With DFT (r2SCAN), we obtain for TmTa5B12 in Immm (remark: 4f moments left out) a magnetic moment per atom of 0.00 μB/atom.
With hybrid DFT (HSE06), we obtain for I4K2O11 in P1 a ΔH_f of -0.54 eV atom⁻¹.
Calculations on Ac3Bi4Cu3 in I-43d with hybrid DFT (HSE06) yield a calculated E_gap of 0.66 eV.
Calculations on Ge2SeS in Pmc21 (temperature: 600, carriers: holes, doping: 19) with r2SCAN's bands with HSE06's correction to the gap (with spin-orbit coupling) yield a calculated electronic band gap E_g with SOC included of 1.54 eV. Experimentally, Ge2SeS (alloy, Pnma) has a band gap of 1.28 eV (optical absorption).